Computed values

Al2O3, (0001) film, about 11 Å thick, with Sc for the outermost Al
functional: PBE
theoretical E_g^dir: 1.898 eV

YSc2InN4 (space group I4/mmm)
functional: HSEsol
theoretical E_g^dir: 1.707 eV

GST (space group Cm), (010) face, 12.2 Å thin film
functional: PBE
theoretical E_g^dir: 0.589 eV
experimental value: bulk Ge2Sb2Te5 (alloy, P-3m1): optical gap = 0.5 eV (optical absorption edge)

ordered In0.5Ga0.5Se (space group P-3m1), freestanding sheet, 2-layer
functional: HSE06@PBE
theoretical E_g^dir: 1.763 eV

ordered In0.2Ga0.8Sb (space group R3m), (11-20) face, 8.9 Å thin film
functional: PBE
theoretical E_g^dir: 0.789 eV

ZrGeO4 (space group I41/a)
functional: PBE0@PBE
theoretical E_g^dir: 6.595 eV

cubic cadmium selenide (space group F-43m), (110) face, 13.2 Å thin film
functional: HSE06@PBE
theoretical E_g^dir: 1.807 eV
experimental value: bulk CdSe (sphalerite, F-43m): band gap = 1.7 eV (300 K, direct)

HfMoN2O2 (space group C2/m)
functional: PBE0@PBE
theoretical E_g^dir: 3.006 eV

HfZrO4 (space group P21/m), (001) surface, 14.3 Å film
functional: HSE06@PBE
remark: doubtful: the cells may differ in a second way, such as a distortion that only some of them made, so their differences needn't come from the stated change
theoretical E_g^dir: 5.553 eV

Ir2SbAsS2 (space group P2_1), (001) face, 17.7 Å thin film
functional: PBE0@PBE
theoretical E_g^dir: 1.757 eV

bismuth oxyselenide (space group I4/mmm), (101) face, 3.7 Å thin film
functional: HSE06+D3(BJ)
theoretical E_g^dir: 2.786 eV

CdZnO2 (space group R3m)
functional: r2SCAN
theoretical E_g^dir: 0.343 eV

NaBiS2 (space group R-3m), (11-20) surface, 4.0 Å film
functional: PBEsol
theoretical E_g^dir: 2.524 eV
experimental value: NaBiS2 (alloy, Fm-3m): band gap = 1.4 eV (nanostructure, optical absorption)

hexagonal tungsten(VI) oxide (space group P6/mmm), (11-20) face, 12.4 Å thin film
functional: HSE06
theoretical E_g^dir: 2.229 eV
experimental value: bulk WO3 (P21/c): smallest direct gap = 3.5 eV (direct optical gap, photoelectrochemical)

LiF (space group Fm-3m), (110) surface, 12.9 Å film
functional: r2SCAN
theoretical E_g^dir: 6.958 eV
experimental value: bulk LiF (Fm-3m): band gap = 13.6 eV (direct, at zone centre)

β-Si3N4 (space group P63/m)
functional: HSE06
theoretical E_g^dir: 6.004 eV
experimental value: Si3N4 (c (cubic), Fd-3m): band gap = 4.8 eV

TiGeO4 (space group Cmmm)
functional: revPBE
theoretical E_g^dir: 1.341 eV

KScO2 (space group R-3m)
functional: HSE06
theoretical E_g^dir: 5.904 eV

ordered CdS0.25Se0.25Te0.5 (space group R3m)
functional: HSE06
theoretical E_g^dir: 0.911 eV

B2O3 (space group R-3c)
functional: HSE06@PBE
theoretical E_g^dir: 6.901 eV

ordered In0.5Ga0.5P (space group Pmn2_1), (100) face, 8.0 Å thin film
functional: HSE06@PBE
theoretical E_g^dir: 2.036 eV
experimental value: bulk In0.5Ga0.5P (alloy, F-43m): band gap = 1.9 eV (295 K)

WZ aluminum arsenide, (10-10) face, 13.9 Å thin film
functional: PBE
theoretical E_g^dir: 1.617 eV
experimental value: bulk AlAs (phase not stated): smallest direct gap = 3.1 eV (2 K)

HfRuTiN3 (space group Imm2), (010) face, 8.3 Å thin film
functional: rev-vdW-DF2
remark: doubtful: the gap is so narrow that the bands may be crossed or inverted
theoretical E_g^dir: 0.118 eV

MgCdZn3Se5 (space group R3m)
functional: PBEsol
theoretical E_g^dir: 0.915 eV

GeBi2Se4 (space group R3m)
functional: HSE06
theoretical E_g^dir: 0.472 eV

ordered AlP0.6As0.4, thin film exposing the (100) face, thickness ≈ 8 Å, indexed as {110} in the underlying cubic cell, N substituted for the outermost As
functional: HSE06
theoretical E_g^dir: 2.223 eV

In3P2As (space group Imm2), (010) surface, 12.6 Å film
functional: PW91
theoretical E_g^dir: 0.847 eV

ordered Sn0.5Si0.5O2 (space group C222_1), (110) face, 10.2 Å thin film
functional: LDA
theoretical E_g^dir: 2.661 eV

tellurite (tellurium dioxide), freestanding sheet, 2-layer
functional: HSE06@PBE
theoretical E_g^dir: 3.401 eV
experimental value: TeO2 (Pbca): band gap = 3.7 eV (nanostructure, 2 layers)

GaAl2P3 (space group I-4m2), (100) face, 3.9 Å thin film
functional: HSE06@PBE
theoretical E_g^dir: 3.105 eV

anatase hafnia (space group I4_1/amd), (110) face, 4.2 Å thin film
functional: AM05
theoretical E_g^dir: 3.022 eV
experimental value: bulk HfO2 (phase not stated): smallest direct gap = 5.9 eV

ordered Ge0.25Si0.75 (space group Pmn2_1), (100) face, H-terminated 5.9 Å slab
functional: HSE06@PBE
theoretical E_g^dir: 3.178 eV